Simulation summary

Task: estimate the DFT-HSE06 result for TiPt2S3Se3 (R3).
Answer: average electron effective mass 1.85 mₑ

Q: What does DFT-r2SCAN give for rhombohedral Sr₄CaTe₅ (R3̄m, No. 166)?
A: The average electron effective mass is 0.36 mₑ.

Q: What does r2SCAN+rVV10 give for GeO (Cmce)?
A: The average electron effective mass is 0.39 mₑ.

Q: What does rev-vdW-DF2 give for Zr3HfO8 (Pmm2) (+3% shear strain between [100] and [010])?
A: The average electron effective mass is 0.80 mₑ.

Q: What does rev-vdW-DF2 give for C6H4N2Se (P21/c) (at 1.5 GPa)?
A: The average electron effective mass is 2.59 mₑ.

Task: estimate the GLLB-SC result for trigonal MgHgCdS₃ (P3m1, No. 156).
Answer: average electron effective mass 0.17 mₑ

Task: estimate the OFR2 result for tetragonal bismuth oxyselenide (I4/mmm, No. 139) (+0.75% uniaxial strain along [100]) (remark: doubtful: the result may have an error that comes from the set-up or the analysis).
Answer: average electron effective mass 0.17 mₑ
When unstrained Bi2O2Se (I4/mmm) is measured, the electron mass is 0.37 m_e (along c).

Task: estimate the SG4 result for trigonal thallous nitrite (P3₁21, No. 152) (+2.4% biaxial strain in the (0001) plane).
Answer: average electron effective mass 1.17 mₑ

Task: estimate the GLLB-SC result for orthorhombic Sc₂S₂Se (Immm, No. 71) (+1.5% shear strain between [001] and [100]).
Answer: average electron effective mass 0.49 mₑ

Q: What does rev-vdW-DF2 give for dry ice (carbon dioxide) (+1.5% uniaxial strain along [110])?
A: The average electron effective mass is 0.72 mₑ.

Q: What does HSE06+D3(BJ) give for triclinic C₅H₄P₂O₃Te₂ (P1̄, No. 2) (remark: doubtful)?
A: The average electron effective mass is 4.17 mₑ.

Task: estimate the AM05 result for tetragonal germanium oxide (I4/m, No. 87).
Answer: average electron effective mass 0.33 mₑ